| formula | symmetry | case | functional | result | experiment |
|---|---|---|---|---|---|
| Cd1 F6 Pb1 | R-3 | at 6 GPa | HSE06 hybrid DFT | calculated lowest direct bandgap 4.543 eV | - |
| chalcopyrite MgSiAs2 | I-42d | +1.5% shear strain between [100] and [001] | QSGW | calculated lowest direct bandgap 1.968 eV; median optical transition energy 5.034 eV | unstrained MgSiAs2 (I-42d): band gap = 1.83 eV |
| Cd4 Pb4 S7 Se1 | P3m1 | - | HSE06 hybrid DFT | calculated lowest direct bandgap 1.732 eV | - |
| Br1 Cl1 Cs1 O8 Rb1 | R3m | - | r2SCAN meta-GGA | calculated lowest direct bandgap 4.129 eV | - |